Computed values

| Compound | Space group | Case | Method | Remark | Result | observed |
|---|---|---|---|---|---|---|
| w-AlN (10-10) surface | - | 21.4 Å thick | DFT (LDA) | - | calculated electronic band gap 2.81 eV | bulk AlN (hexagonal, P63mc): band gap 6.28 eV (0 K) |
| orthorhombic Fe2CoNi | Pmmm, No. 47 | - | EAM (force field) | - | mean atomic volume 11.4 A^3/atom | - |
| WMoTe4 | Pmmn | sheet, 1 layer | optB88-vdW | - | cleavage energy Ecl 0.36 J m-2 | - |
| rhombohedral Ti3HfCN3 | R3m, No. 160 | Zr(Hf) defect, site fraction 1/4 | DFT (r2SCAN) | - | a 3.075 Å; c 30.02 Å; average nearest-neighbor distance at the 6-coordinate dopant site 2.237 Å; relative change in volume per atom 0.202 % | - |
| WSSe | - | Cl(S) defect in a sheet, site fraction 1/12 | DFT (r2SCAN) | doubtful: it includes the strain energy of another functional's geometry | substitution energy 1.74 eV | - |
| orthorhombic In5Ga2AlSb8 | Amm2, No. 38 | Li(i)× defect, relative to the pure elements, supercell of 32 atoms | r²SCAN+D3(BJ)-ATM | doubtful: it includes the strain energy of another functional's geometry | E_form -0.23 eV | - |
| Co3NiSi8 | Pm-3m | As substituting for Si, 1 in 16 | DFT (r2SCAN) | - | a 5.340 Å; average nearest-neighbor distance at the 4-coordinate dopant site 2.322 Å; relative change in volume per atom 0.979 % | - |
| zinc-blende CdTe (110) surface | - | 9.2 Å thick | HSE06@PBE | - | electron affinity (EA) 3.54 eV | CdTe (F-43m): electron affinity 4.28 eV |